Calculated properties

- Ba3Cd2Sb4Sr (space group #8): HSE atomic volume 37.1 Å³/atom
- MoS3TaTe (space group #156): r2SCAN+D3(BJ) atomic volume 20.3 Å³/atom
- GaScSe3TeZn (space group #1): HSE calculated Eg^dir 2.783 eV
- Ga5PAs4 (space group I-4m2), -1.6% biaxial strain in the (001) plane: GGA-PBEsol energy difference ΔE with respect to the unstrained lattice 4.379 meV/atom, ⟨σ∥⟩ (tension positive) -2.024 GPa
- ordered Pd5Zn0.5Cd0.5 (space group #12): MACE-MPA-0 (machine-learned potential) (remark: without LO-TO splitting) highest phonon wavenumber at q = 0 (without LO–TO splitting) 200 cm-1
- ordered BeS0.2Te0.8 (space group #160), (10-10) biaxial strain, ε = +1%: TASK calculated E_gap 2.67 eV
- FeOPdTe (space group #129), uniaxial strain ∥ [110]: -1.5%, transverse dimensions constant: PBEsol+DMFT calculated E_gap 0.00 eV
- Ba2Pd3P (space group Pmm2): GGA-PBEsol longitudinal sound velocity vl (polycrystalline) 3.642 km/s, shear sound speed (polycrystalline) 1.720 km/s, Debye temperature (elastic) 198.8 K
- GaIn3S2Se2 (space group #160), +2% (0001) biaxial strain, out-of-plane dimension fixed: PET-OMat-S+D3(BJ) (machine-learned potential) (remark: without LO-TO splitting) highest phonon wavenumber at q = 0 (without LO–TO splitting) 271 cm-1
- CaPb4Se3S2 (space group Cm): r²SCAN atomic volume 27.8 Å³/atom
- F6NaRb2Zn (space group #139), in the K2NaZnF6 lattice: GGA-PBEsol (remark: without LO-TO splitting) highest phonon wavenumber at q = 0 (without LO–TO splitting) 468 cm-1
- AsBeCs (space group #12): PET-MAD-S 1.6 (machine-learned potential) bulk modulus B0 25 GPa
- CuV3 (space group #65), at p = 20 GPa: GGA-PBEsol minimum optical phonon frequency ω_min at the Γ point (imaginary modes negative) 109.1 cm-1
- B8CdTa3 (space group #191): r2SCAN+SOC formation enthalpy -0.42 eV atom⁻¹
- CaGaN3Sr2 (space group #123), +5.4% shear deformation between [110] and [001]: LDA (remark: without LO-TO splitting) highest phonon wavenumber at q = 0 (without LO–TO splitting) 824 cm-1
- CaPt2Y (space group #123), -1.5% [001] uniaxial strain: LDA (remark: without LO-TO splitting) highest phonon wavenumber at q = 0 (without LO–TO splitting) 258 cm-1
- CoErSi (space group #129): GGA-PBEsol formation enthalpy -0.75 eV atom⁻¹
- Al2Mn (space group #191): r²SCAN (remark: not the ground state) magnetic moment per atom 1.05 μ_B/atom
- C2P2Ta3Ti (space group #156), in the TiV3C2P2 lattice: optPBE-vdW electronic DOS in a window of about ±0.2 eV centered on the Fermi energy 0.240 states/eV per atom
- Cd4Se5TeZn2 (space group #8): PET-OMat-S (machine-learned potential) VRH shear modulus G 17.72 GPa, polycrystalline Young's modulus (Hill) 47.05 GPa, VRH Poisson's ratio 0.328, longitudinal sound velocity vl (polycrystalline) 3.607 km/s, shear sound speed (polycrystalline) 1.827 km/s, Debye temperature (elastic) 199.0 K
- Cs2CaCd2S4 (space group C2/m), +1.2% uniaxial strain along [100]: r²SCAN maximum first-shell Cd–neighbour separation r_max 2.679 Å, average transverse strain -0.259 %
- ordered Mg0.75Cd0.25O (space group #215): GGA-PBEsol formation enthalpy -2.22 eV atom⁻¹
- Al5As3GaSb3 (space group #156): WC (remark: doubtful: it includes the strain energy of another functional's geometry) formation enthalpy -0.23 eV atom⁻¹
- ilmenite-type O3SiZn: MACE-MPA-0 (machine-learned potential) atomic volume 9.3 Å³/atom [lab value: O3SiZn (C2/c): volume 11.05 Å³/atom (diffraction)]